Calculated properties

formula; symmetry; case; lab value; method; result
langbeinite-type Cs₂Mg₂Mo₃O₁₂; -; -; -; r2SCAN+U, scaled to measurement; r2SCAN+U-derived photon energy of Mn(II) emission 1.63 eV
Bi1 Cl1 Hg1 O2; P2₁/m; -; -; r2SCAN+rVV10; "density 8.25 g/cm³; formation energy with respect to competing phases 34 meV atom⁻¹; atomization energy per atom 3.11 eV atom⁻¹"
H|Ge2|Br at +0.18% strain with 21×10¹² electrons per cm²; -; -; -; VASP (PBE, rigid bands); "Stark-induced change in the band gap -64 meV; gate bias 2.77 V; t_CET 1.87 nm"
Cl1 Fe1 Mo1 O4; P4/nmm; -; volume = 16.24 Å³/atom (diffraction); r2SCAN+U+rVV10; volume 16 Å³/atom
Li2 O4 Pb1 Zn1; Pc; (010) face; -; band alignment in G0W0 (on r2SCAN's bands); "G₀W₀ ionization energy (IE) of the lowest-energy facet 7.61 eV; E_vac − E_CBM (G_0W_0) 4.73 eV"
MoSe2: monolayer MoSe2 with 1 C, 1 O and 1 H added, and 1 Se removed, structure d8c86e; -; -; -; DFT (r2SCAN); energy relative to the initial configuration -0.72 eV
Ba1 Cu4 Mg1; P6/mmm; -; -; DFT (PBE); E_form -0.1 eV atom⁻¹
F1 N1 O4 Th3; Imm2; (100) face; -; DFT (r2SCAN); "IP from the functional used for the slab 4.09 eV; EA (slab functional) 0.33 eV"
Bi3 La1 Sn1 Ti3; Fmmm; -; -; DFT (r2SCAN); volume 24 Å³/atom
Al8 As9 Zn1; I4̄m2; (100) face, another termination; -; DFT (r2SCAN); surface formation energy 0.9 J m-2
Li5Si2BO8; Pc; -; -; DFT (r2SCAN); "density 2.67 g/cm³; formation energy with respect to competing phases 42 meV atom⁻¹; atomization energy per atom 5.53 eV atom⁻¹"
Cu1 Na1 Se1; P4/nmm; (001) face; -; DFT (PBE); surface formation energy 0.2 J m-2